{"formula": "CaK2O4Sn", "sg": "P2/m, #10", "case": "neutral Ca-on-Sn antisite defect (Ca_Sn), calculated in a cell of 32 atoms", "xc": "r2SCAN+D3(BJ)", "cell spin magnetic moment [μ_B]": 2, "maximum spin magnetic moment on a single atom [μ_B]": 0.507}
{"formula": "tin ditelluride", "sg": "P-3m1, #164", "xc": "HSE", "DOS within ~0.2 eV of E_F [states/eV per atom]": 0.454, "average electron speed at the Fermi level [10⁵ m/s]": 9.699}
{"formula": "O8SnZr3", "sg": "P-43m, #215", "case": "substitutional Bi on the Sn site (Bi_Sn), substituted fraction x = 1/4", "xc": "HSE", "calculated widest gap in the density of states around E_F [eV]": 2.285, "calculated highest occupied to lowest unoccupied eigenvalue gap [eV]": 1.346, "cell spin magnetic moment [μ_B]": 1, "maximum spin magnetic moment on a single atom [μ_B]": 0.162}
{"formula": "IrNi5Zn6(010) surface", "sg": "Cmmm, #65", "case": "slab thickness = 6.1 Å", "xc": "HSE12s", "DOS within ~0.2 eV of E_F [states/eV per atom]": 0.357}
{"formula": "ZnSnAsSb", "sg": "Cc", "xc": "GGA-PBEsol", "remark": "without LO-TO splitting", "highest-frequency Γ mode without LO–TO splitting [cm⁻¹]": 236}
{"formula": "ordered HfSn0.5Si0.5O4", "sg": "Imm2, #44", "xc": "SevenNet-l3i5 (machine-learned potential)", "v_t (polycrystal) [km s⁻¹]": 3.497, "elastic Debye temperature θ_D [K]": 515.5}
{"formula": "Co3CuAu4In4", "sg": "P2/m", "xc": "GGA-PBEsol", "formation energy per atom [eV atom⁻¹]": 0.02}
{"formula": "Ga4Al3N7", "sg": "R3m", "case": "O substituting for N (site 1 of 7), 14.3% O", "xc": "r²SCAN", "length of lattice vector a [Å]": 3.150, "unit-cell edge length c [Å]": 54.88, "⟨d_NN⟩ (dopant site, 4-fold coordination) [Å]": 2.031, "per-atom volume change ΔV/V_0 [%]": 2.136}
{"formula": "AgIr3Sc4(11-20) surface", "sg": "R-3m, #166", "case": "slab thickness = 9.1 Å", "xc": "HSE", "DOS within ~0.2 eV of E_F [states/eV per atom]": 0.462}
{"formula": "Y4N2Te3", "sg": "C2/m", "case": "(010) surface, 6.1 Å film", "xc": "GGA-PBEsol", "E_surf [J m-2]": 0.99}
{"formula": "zirconium(IV) silicate", "sg": "I4_1/amd, #141", "case": "substitutional Fe on the Zr site (Fe_Zr), substituted fraction x = 1/6", "xc": "r²SCAN", "remark": "doubtful: the moment doesn't fit the electron count, so bands are partly filled on this k-mesh", "cell spin magnetic moment [μ_B]": 4.505, "maximum spin magnetic moment on a single atom [μ_B]": 4.029}
{"formula": "ordered AlAs0.2Sb0.8", "sg": "Imm2, #44", "xc": "HSE", "formation energy per atom [eV atom⁻¹]": -0.34}
{"formula": "Br4Cs2F2V", "sg": "I4/mmm, #139", "xc": "HSE", "formation energy per atom [eV atom⁻¹]": -2.11}
{"formula": "NbO5V(010) surface", "sg": "P2_1/m, #11", "case": "slab thickness = 3.7 Å", "xc": "PBEsol+U", "calculated bandgap energy [eV]": 2.52}
{"formula": "Ni7Y2", "sg": "R-3m, #166", "expt.": "saturation moment per atom 0.06244 μB (3-layer polytype, polycrystal, 5 K, magnetisation to 9 T)", "xc": "GGA-PBEsol", "net magnetic moment μ [μ_B/atom]": 0.13}
{"formula": "In3Sn5", "sg": "Pmmm, #47", "case": "neutral interstitial Sn (Sn_i), calculated in a cell of 32 atoms", "xc": "r²SCAN", "DOS within ~0.4 eV of E_F [states/eV per atom]": 0.481}
{"formula": "RhRu3", "sg": "Imm2, #44", "xc": "r²SCAN", "length of lattice vector a [Å]": 2.703, "lattice parameter b [Å]": 8.550, "unit-cell edge length c [Å]": 4.686, "density ρ [g/cm³]": 12.46, "average distance from each atom to its closest neighbor [Å]": 2.635, "separation of the closest pair of atoms [Å]": 2.633}
{"formula": "ordered Mg0.125Cd0.5Zn0.375O", "sg": "P3m1, #156", "case": "neutral Zn-on-Cd antisite defect (Zn_Cd) (site 2 of 4), calculated in a cell of 48 atoms", "xc": "HSE", "calculated widest gap in the density of states around E_F [eV]": 1.267, "calculated highest occupied to lowest unoccupied eigenvalue gap [eV]": 1.267}
{"formula": "C4Nb4Ti", "sg": "I4/m, #87", "case": "neutral Ti vacancy (V_Ti), calculated in a cell of 36 atoms", "xc": "BEEF-vdW", "DOS within ~0.4 eV of E_F [states/eV per atom]": 0.350}
{"formula": "nickel tungsten oxide", "sg": "P2/c, #13", "case": "substitutional Fe on the Ni site (Fe_Ni), substituted fraction x = 1/4", "xc": "PBE0-1/3", "calculated highest occupied to lowest unoccupied eigenvalue gap [eV]": 2.879, "cell spin magnetic moment [μ_B]": 10, "maximum spin magnetic moment on a single atom [μ_B]": 3.664}
{"formula": "Heusler AlHfNi2(110) surface", "case": "slab thickness = 10.6 Å", "xc": "GGA-PBEsol", "DOS within ~0.2 eV of E_F [states/eV per atom]": 0.615}
{"formula": "ordered Sn0.5Ge0.125Si0.375", "sg": "R3m, #160", "case": "neutral Si vacancy (V_Si) (next to 3 Ge and 1 Si), 32-site supercell, all Δμ = 0 relative to the elemental phases", "xc": "MACE-MPA-0 (machine-learned potential)", "formation energy E_f [eV]": 1.58}
{"formula": "LuNiAl2", "sg": "Cmcm", "case": "(001) surface, 13.5 Å film", "xc": "HSE", "remark": "doubtful: it includes the strain energy of another functional's geometry", "E_surf [J m-2]": 1.97}
{"formula": "WMn2Si", "sg": "Fm-3m", "case": "(110) surface, 10.1 Å film", "xc": "vdW-DF2", "remark": "doubtful: it includes the strain energy of another functional's geometry", "E_surf [J m-2]": 2.00}